Calculated properties

Formula; Symmetry; System; Method; Remark; Result; experimental value
tetragonal ScInN2; P4/mmm; -3% [110] uniaxial strain; DFT (PBE); -; computed band gap 0.7 eV; -
monoclinic MnBi2Se4; C2/m; biaxially strained by -1.5% in the (001) plane, cell otherwise fixed; r2SCAN meta-GGA; -; largest spin moment on one atom 4.334 μB; unstrained MnBi2Se4 (C2/m): ordered moment = 3.45 μB (single crystal, for Mn, 4.2 K, single-crystal neutron diffraction)
CsCl-type MgPd; -; ε = +3% along [001], all other strain components zero; PET-MAD-S 1.6 (machine-learned potential); -; lowest optical phonon at the zone centre (negative if imaginary) 224.1 cm⁻¹; -
orthorhombic NaCdHBr2; Pmmm; -; DFT (PBEsol); without LO-TO splitting; highest zone-center phonon 1583 cm⁻¹; -
orthorhombic AgLiTe; Pnma; -; PET-OMat-S (machine-learned potential); -; volume 24 Å³ per atom; -
orthorhombic MgZn2Se3; Immm; -; DFT (PBEsol); -; "density 5.708 g/cm³; mean distance to the nearest neighbour 2.634 Å; lattice constant a 3.769 Å; lattice constant b 5.345 Å; lattice constant c 11.32 Å; mean distance from the Zn site to its 6 nearest neighbours 2.652 Å"; -
monoclinic MgZnO2; C2/m; +3% isotropic strain within the (001) plane; rigid-ion Morse (force field); -; volume 10 Å³ per atom; -
rhombohedral Bi2Sb2Se3Te3; R3m; +1% [1-100] uniaxial strain; PBE+D3(BJ); -; mean transverse strain -0.327 %; -
CdBiSbTe4; -; 2D form, with the lattice vectors of MnBiSbTe4; DFT (PBEsol); -; electron effective mass 0.20 electron masses; -
trigonal In2Ga6Te3Se5; P3m1; +3.6% shear deformation between [1-100] and [0001]; r2SCAN+D3(BJ); -; "mean distance to the nearest neighbour 2.531 Å; shortest distance from In to its first shell of neighbours 2.625 Å; longest distance from In to its first shell of neighbours 2.780 Å"; -
rhombohedral GaAl3O6; R3; ε = +3% along [0001], all other strain components zero; RPBE+D3; -; computed smallest direct gap 4.617 eV; GaAl3O6 (alloy, R-3c): band gap = 7.88 eV (film, XPS energy-loss onset)
cubic MgHgZn2; Fm-3m; -; PW91; -; "density of states within about 0.2 eV of the Fermi level 0.322 states/eV per atom; mean Fermi velocity 13.37 10⁵ m/s"; -
Pb2HgSn2Te5; P4mm; -; r2SCAN meta-GGA; doubtful: the k-mesh, or the interpolation on it, may be too coarse; lattice constant a 4.447 Å; -
orthorhombic HfNb3Si4; Pmmm; -; DFT (PBE); -; density of states within about 0.2 eV of the Fermi level 0.462 states/eV per atom; -
rhombohedral octalithium stannate; R-3; biaxially strained by +2% in the (10-10) plane, cell otherwise fixed; DFT (PBEsol); -; computed smallest direct gap 3.805 eV; -
tetragonal NaGaS2; I4/mcm; -; DFT (PBEsol); -; elastic Debye temperature 289.6 K; -
Sn3PtTe8; P-3m1; -; HSEsol; -; computed band gap 0.0 eV; -
triclinic Sn3Ge3Si6N16; P1; -1.5% isotropic strain within the (010) plane; DFT (PBEsol); -; "energy relative to the unstrained cell 6.612 meV/atom; mean in-plane stress, positive in tension -5.368 GPa"; -
B20 PtAl; -; under an applied pressure of 3 GPa; r2SCAN meta-GGA; -; volume 14 Å³ per atom; -
trigonal InGa3Te4; P3m1; -; r2SCAN+D3(BJ); -; volume 32 Å³ per atom; -
stishovite (SiO2); P42/mnm; at 5 GPa; DFT (PBE); -; computed smallest direct gap 5.310 eV; SiO2 (P42/mnm) at ambient pressure: optical gap = 8.75 eV (single crystal, 290 K, optical absorption threshold)
orthorhombic VRu2TaO8; Cmm2; -; SevenNet-0 (machine-learned potential); -; bulk modulus 208 GPa; -
hexagonal WNbP2Br2; P-6m2; +0.8% isotropic strain within the (0001) plane; rev-vdW-DF2; -; volume 20 Å³ per atom; -
PbSnSSe; P4/mmm; +1% uniaxial strain along [110]; DFT (PBE); -; lowest optical phonon at the zone centre (negative if imaginary) -105.6 cm⁻¹; -